DFT results

Within DFT-PBEsol, a (111) thin film of NiAs2 (approx. thickness 10 Å, Bi instead of the outermost As) is found to have an electron work function of 4.01 eV. Within DFT-PBEsol, Rb2SnBr2Cl4 in No. 139 is found to have an ω_max(Γ) of the simulation cell of 291.7 cm^-1 and a formation energy referenced to the Fm-3m phases of Rb2SnBr6 and Rb2SnCl6 of 3.884 meV per atom. Within DFT-PBEsol, sulvanite-type Cu3TaTe4 is found to have a V/N of 25.2 A^3/atom. Within DFT-r2SCAN, a substitutional Zr impurity at the Y site in NaCl-type YP (6.25% Zr doping) is found to have a unit cell dimension a of 5.652 angstrom, a mean distance between the dopant and its 6 nearest neighbours of 2.737 angstrom and a ΔV/V (per-atom volumes) of -1.567 %. A (001) thin film of NiGe (approx. thickness 12 Å, Al instead of the outermost Ge) was studied in DFT-PBE, where its electronic DOS in a window of about ±0.2 eV centered on the Fermi energy equals 0.322 states/eV per atom. Within HSE03, a substitutional N impurity at the C site (site 2 of 2) in 4H-SiC (1 in every 16 substituted) is found to have a calculated maximum bandgap in the neighbourhood of the Fermi energy of 2.057 eV and a calculated E_gap (HOMO-LUMO) of 0.000 eV. In experiments on undoped SiC (4H polytype, P63mc), the band gap is 3.26 eV. Within DFT-PBE, the (010) facet of W3GeSi5 in No. 8 (thickness t = 4.6 Å) is found to have an electron work function of 4.42 eV. The (11-20) surface of BaZrS3 in P3m1 (8.9 Å film) was studied in DFT-PBEsol, where its E_vac − E_CBM equals 2.77 eV. Within revPBE, a neutral vacancy on the Ga sublattice in ordered In0.5Ga0.5N in No. 160 (supercell of 28 atoms) is found to have a net spin magnetisation per cell of 2.986 μB and a maximum site-projected spin moment of 0.220 μB. Within DFT-PBEsol, FeCoPd in P3m1 is found to have a unit cell dimension a of 2.634 angstrom, a c-axis lattice parameter of 6.178 angstrom, a ρ of 9.895 g/cc, a ⟨dNN⟩ of 2.485 angstrom and an average distance between Pd and its 12 nearest neighbours of 2.634 angstrom. A neutral vacancy on the Ge sublattice in WMoGe2Si2 in No. 65 (supercell of 36 atoms) was studied in DFT-PBE, where its electronic DOS in a window of about ±0.4 eV centered on the Fermi energy equals 0.318 states/eV per atom. Within vdW-DF-cx, HfTe2 in No. 164 (remark: doubtful: it includes the strain energy of another functional's geometry) is found to have a formation energy per atom of -0.82 eV/atom. Within DFT-r2SCAN, the (0001) surface of InAl3 in P63/mmc (12.8 Å film) is found to have an electronic DOS in a window of about ±0.2 eV centered on the Fermi energy of 0.410 states/eV per atom. Within DFT-r2SCAN, WTa in No. 40 is found to have a ρ of 17.53 g/cc, a ⟨dNN⟩ of 2.654 angstrom, a unit cell dimension a of 5.167 angstrom, a b of 7.305 angstrom, a c-axis lattice parameter of 7.324 angstrom and an average distance between Ta and its 12 nearest neighbours of 2.931 angstrom. A neutral vacancy on the Hf sublattice in ordered Hf0.5Ti0.5Te2 in No. 164 (24-atom host supercell, chemical potentials taken from the elemental phases) was studied in PBE+D3(BJ), where its energy of formation equals 4.24 eV. Within PET-MAD-S 1.6 (machine-learned potential), Cs4Ag2SbBi in No. 38 is found to have a B0 of 15 GPa. The (110) facet of thorite (ThSiO4) (thickness t = 10.1 Å) was studied in DFT-PBEsol, where its ionisation energy equals 7.06 eV. The (10-10) facet of δ′-NbN (thickness t = 7.7 Å) was studied in DFT-PBE, where its electron work function equals 3.57 eV. Experiment gives NbN (phase not stated) a work function of 3.92 eV. The (100) facet of LiSc in No. 129 (thickness t = 9.6 Å) was studied in MACE-MPA-0 (machine-learned potential), where its E_surf equals 0.87 J/m^2. Within DFT (LDA), a sheet of MnBi2Te4 in R-3m (1 layer) is found to have a maximum site-projected spin moment of 4.563 μB. A substitutional Bi impurity at the Se site (site 4 of 10) in Cd8Zn3HgS2Se10 in No. 1 (1 in every 10 substituted) was studied in RPBE (remark: doubtful), where its net spin magnetisation per cell equals 0.141 μB and its maximum site-projected spin moment equals 0.067 μB. Within optB88-vdW, the (010) facet of MgSb2 in No. 11 (thickness t = 10.1 Å) (remark: doubtful: it includes the strain energy of another functional's geometry) is found to have an E_surf of 0.56 J/m^2. Na3WN3 in No. 9 was studied in PET-MAD-S 1.6 (machine-learned potential), where its formation energy per atom equals -0.64 eV/atom. In experiments on it, the formation enthalpy is -358.7 kJ/mol (high-temperature calorimetry). Si3H in No. 164 was studied in LAK (remark: doubtful: it includes the strain energy of another functional's geometry), where its formation energy per atom equals 0.01 eV/atom.